Computed values

[LDA] Hf₂Ti₂S₄TeSe₃, two-dimensional (2D) nanosheet, uniaxial ε = +0.75% along the shortest lattice translation (remark: doubtful: the gap is so narrow that the bands may be crossed or inverted): calculated energy gap = 0.03 eV
[PET-OMat-S+D3(BJ) (machine-learned potential)] WS₂ (P6₃/mmc): volume per atom = 17.6 Å3/atom; vs measured: volume 17.68 Å³/atom (diffraction)
[LDA] Ru (Fm3̄m): volumetric mass density = 12.77 g cm⁻³, mean distance to the closest neighbouring atom = 2.649 Å, lattice parameter a = 3.746 Å, Ru-site bond length averaged over the 12 nearest neighbours = 2.649 Å; vs measured: Ru (hexagonal close packed, P63/mmc): density 12.2 g/cm³
[LDA] Hf₂ZrTi₂N₅ (R3m): E_f = -2.10 eV/atom
[GGA-PBEsol] RuAg (Cmmm), under 3 GPa: volume per atom = 14.9 Å3/atom
[PET-OMat-S (machine-learned potential)] Rb₂Sn₂Cl₃I₃ (Pmmm), under 1 GPa: volume per atom = 40.3 Å3/atom
[GFN1-xTB (tight binding)] SnGeC₆ (P4̄2m): volume per atom = 8.9 Å3/atom
[HSE06@PBE] α-Ga₄GeO₈, shear strain of +6.75% between the [010] and [001] directions: calculated Eg^dir = 4.076 eV